{"compound": "Mg3IrO6", "space_group": "P21/c", "method": "DFT (r2SCAN)", "largest atomic moment [μB]": 1.10, "magnetisation [T]": 0.00, "lead of parallel spins over the best other order [meV per magnetic atom]": -73.7}
{"compound": "Mg5VO6", "space_group": "#12", "method": "r2SCAN+U", "net moment [μB/atom]": 0.00}
{"compound": "NaMnVO4", "space_group": "#62", "method": "r2SCAN+U+rVV10", "volume [Å³/atom]": 12.2, "measured": "volume = 12.49 Å³/atom (293 K, diffraction)"}
{"compound": "TaNb2Te5", "space_group": "P63/mmc", "method": "r2SCAN+rVV10", "remark": "the magnetic order is undecided", "net moment [μB/atom]": 0.00}